First-principles data

Calculations on Mg/O co-substituted wurtzite Al0.75Sc0.25N (2.08% of cation sites Mg, 2.08% of anion sites O) (stress-free, one quasi-random Al35Sc12MgN47O cell) with DFT-HSE06 (remark: not checked against measurements) yield a lattice constant a of 3.223 Å and a lattice constant c of 5.004 Å.
Calculations on polar orthorhombic (Pca21) HfO2 with Sn on 6.25% of the cation sites ((001) film at +2% biaxial strain, one quasi-random Hf30Sn2O64 cell) with DFT-r2SCAN (remark: not checked against measurements) yield a lattice constant a of 5.360 Å, a lattice constant b of 5.128 Å and a lattice constant c of 5.017 Å.
With DFT-PBEsol, we obtain for layered hexagonal (held flat) AlN with Gd on 8.33% of the cation sites (stress-free, one quasi-random Al44Gd4N48 cell) (remark: not checked against measurements) a lattice constant a of 3.364 Å and a lattice constant c of 4.260 Å.
Calculations on TiO2 in the rutile structure with Ti partially replaced by Sc and Ta (2 and 2, respectively, in 8 formula units) (lowest arrangement found, stress-free, space group Imma, the ideal rutile cell's axes a ≤ b) with r2SCAN+rVV10 (remark: not checked against measurements) yield a lattice constant a of 4.664 Å, a lattice constant b of 4.664 Å, a lattice constant c of 3.053 Å, a volume per formula unit of 33.20 Å³ and a largest deviation of a cell angle from 90° of 0.8 degrees.
Calculations on rhombohedral Ni3Se2 with DFT-r2SCAN yield a lattice constant a (hexagonal axes) of 5.979 Å and a lattice constant c (hexagonal axes) of 7.205 Å.
With r2SCAN+rVV10, we obtain for layered hexagonal (held flat) GaN with In on 33.3% of the cation sites (clamped to the wurtzite phase's (0001) plane at +2% biaxial strain, one quasi-random Ga32In16N48 cell) (remark: not checked against measurements) a lattice constant a of 3.361 Å and a lattice constant c of 5.033 Å.
With DFT (LDA), we obtain for polar orthorhombic (Pca21) HfO2 with Sc on 9.38% of the cation sites and P on 9.38% of the cation sites (stress-free, one quasi-random Hf26Sc3P3O64 cell) (remark: not checked against measurements) a lattice constant a of 5.201 Å, a lattice constant b of 4.957 Å and a lattice constant c of 5.008 Å.
With r2SCAN+rVV10, we obtain for Zr-doped SrTiO3 perovskite (2 Zr replacing Ti per 8 f.u.) (one quasi-random cell, stress-free, space group Cc, pseudocubic axes a ≤ b ≤ c) (remark: not checked against measurements) a lattice constant a of 3.950 Å, a lattice constant b of 3.950 Å, a lattice constant c of 3.965 Å, a volume per formula unit of 61.88 Å³, a mean bond angle at the anions that join octahedra of 166.0 degrees and a largest deviation of a cell angle from 90° of 0.2 degrees.
With r2SCAN+rVV10, we obtain for wurtzite AlN alloyed with Zn and Si at 8.33% and 8.33% of the cation sites, respectively ((0001) film at +2% biaxial strain, one quasi-random Al40Zn4Si4N48 cell) (remark: not checked against measurements) a lattice constant a of 3.163 Å and a lattice constant c of 4.929 Å.
Calculations on Al-doped rutile TiO2 with 2 Al replacing Ti and 1 O vacancy per 16 formula units (lowest arrangement found, (110) film clamped to the lattice of RuO2, space group Cm, the ideal rutile cell's axes a ≤ b) with DFT (LDA) (remark: not checked against measurements; the rutile cell can't hold a distortion that may lower it; for one orientation of the dopants) yield a lattice constant a of 4.443 Å, a lattice constant b of 4.443 Å, a lattice constant c of 3.077 Å, a volume per formula unit of 30.36 Å³ and a largest deviation of a cell angle from 90° of 1.4 degrees.
Calculations on wurtzite GaN alloyed with Mg and Sn at 8.33% and 8.33% of the cation sites, respectively (stress-free, one quasi-random Ga40Mg4Sn4N48 cell) with DFT (LDA) (remark: not checked against measurements) yield a lattice constant a of 3.194 Å and a lattice constant c of 5.187 Å.
With r2SCAN+rVV10, we obtain for polar orthorhombic HfO2 (space group 29) with cation-site Al at 12.5% and compensating O vacancies on 3.12% of the O sublattice (stress-free, one quasi-random Hf28Al4O62 cell) (remark: not checked against measurements; a more distorted form of the stress-free polar phase is lower) a lattice constant a of 5.248 Å, a lattice constant b of 4.973 Å and a lattice constant c of 5.027 Å.
When YRu2Si2 (I4/mmm) is measured, a = 4.158, c = 9.546 Å (ThCr2Si2-type body-centered tetragonal, quoted experimental structure). Calculations on YRu2Si2 [I4/mmm, #139] with DFT-PBEsol yield a lattice constant a of 4.1348 Å and a lattice constant c of 9.5108 Å.
With DFT-PBEsol, we obtain for TiO2 in the rutile structure with Ti partially replaced by Sc and W (2 and 1, respectively, in 8 formula units) (lowest arrangement found, stress-free, space group Imm2, the ideal rutile cell's axes a ≤ b) (remark: not checked against measurements) a lattice constant a of 4.657 Å, a lattice constant b of 4.657 Å, a lattice constant c of 3.015 Å, a volume per formula unit of 32.68 Å³ and a largest deviation of a cell angle from 90° of 1.2 degrees.
With DFT-HSE06, we obtain for polar orthorhombic (Pca21) Hf0.5Zr0.5O2 with Cd on 3.12% of the cation sites and compensating vacancies on 1.56% of the O sites (stress-free, one quasi-random Zr16Hf15CdO63 cell) (remark: not checked against measurements) a lattice constant a of 5.257 Å, a lattice constant b of 5.048 Å and a lattice constant c of 5.091 Å.
With DFT-PBEsol, we obtain for wurtzite-type Al0.75Sc0.25N with lanthanum substituted on 12.5% of the cation sites (stress-free, one quasi-random Al30Sc12La6N48 cell) (remark: not checked against measurements) a lattice constant a of 3.337 Å and a lattice constant c of 5.109 Å.